{"formula": "orthorhombic CoAuSi2", "sg": "No. 31", "case": "(100) slab, 5.3-Å-thick slab", "xc": "vdW-DF-cx", "calculated bandgap energy [eV]": 0.00}
{"formula": "LaYAl2O6", "sg": "R32", "case": "Sr substituting for Y, 1 in 4", "xc": "PBEsol", "cell length a [Å]": 5.322, "c [Å]": 12.88, "average nearest-neighbor distance at the 3-coordinate dopant site [Å]": 2.462, "change in average atomic volume [%]": 0.702}
{"formula": "Sn2S3Te", "sg": "P3m1", "case": "neutral S-on-Sn antisite (next to 6 S), 24-atom cell", "xc": "PBE+D3(BJ)", "near-Fermi-level density of states (DOS, window half-width ≈ 0.4 eV) [states/eV per atom]": 0.285}
{"formula": "orthorhombic VW2CN2", "sg": "No. 38", "case": "(010) slab, 7.1-Å-thick slab", "xc": "PBEsol", "near-Fermi-level density of states (DOS, window half-width ≈ 0.2 eV) [states/eV per atom]": 0.531}
{"formula": "2H-GaAs", "xc": "HSE06", "calculated bandgap energy [eV]": 1.28, "measured": "GaAs (F-43m): band gap = 1.35 eV (direct)"}
{"formula": "orthorhombic SrH4O3", "sg": "No. 26", "case": "yttrium on the strontium site (Y_Sr), 1 in every 4 substituted", "xc": "PBE+D3(BJ)", "substitutional energy [eV]": 1.24}
{"formula": "W", "xc": "PET-MAD-S 1.6 (machine-learned potential)", "V/N [Å3/atom]": 15.9, "measured": "volume = 15.85 Å³/atom (diffraction)"}
{"formula": "trigonal MnFe2Co", "sg": "No. 156", "case": "(11-20) slab, 6.1-Å-thick slab", "xc": "PBE", "remark": "doubtful: it includes the strain energy of another functional's geometry", "surface energy per unit area [J m⁻²]": 3.96}
{"formula": "monoclinic VNbS4", "sg": "No. 6", "case": "two-dimensional structure, 1-layer", "xc": "LDA", "remark": "doubtful", "E_vac − EF [eV]": 6.28}
{"formula": "wurtzite InAs", "case": "(11-20) slab, 10.7-Å-thick slab", "xc": "LDA", "surface energy per unit area [J m⁻²]": 0.60, "measured": "InAs (F-43m): surface energy = 0.43 J/m² (single crystal, (110) face, indentation)"}
{"formula": "AuCrO2", "sg": "R-3m", "case": "(11-20) surface, 7.6 Å film", "xc": "vdW-DF-C09", "valence band maximum below the vacuum level [eV]": 4.50}
{"formula": "trigonal ordered In0.25Al0.75P", "sg": "No. 156", "case": "(11-20) slab, 7.9-Å-thick slab", "xc": "PBE", "surface energy per unit area [J m⁻²]": 0.68}
{"formula": "Ru3IrO8", "sg": "C2/m", "case": "neutral O vacancy (site 3 of 3), 24-atom cell", "xc": "PBEsol", "near-Fermi-level density of states (DOS, window half-width ≈ 0.4 eV) [states/eV per atom]": 0.601}
{"formula": "rhombohedral ordered PbSe0.5Te0.5", "sg": "No. 166", "case": "(11-20) slab, 6.7-Å-thick slab", "xc": "r2SCAN", "remark": "doubtful: it includes the strain energy of another functional's geometry", "surface energy per unit area [J m⁻²]": 0.52}
{"formula": "monoclinic ordered Si2.5Ge0.5C2", "sg": "No. 8", "xc": "r2SCAN", "near-Fermi-level density of states (DOS, window half-width ≈ 0.4 eV) [states/eV per atom]": 0.153}
{"formula": "BiSbTa2Se8", "case": "two-dimensional structure", "xc": "r2SCAN", "near-Fermi-level density of states (DOS, window half-width ≈ 0.4 eV) [states/eV per atom]": 0.224}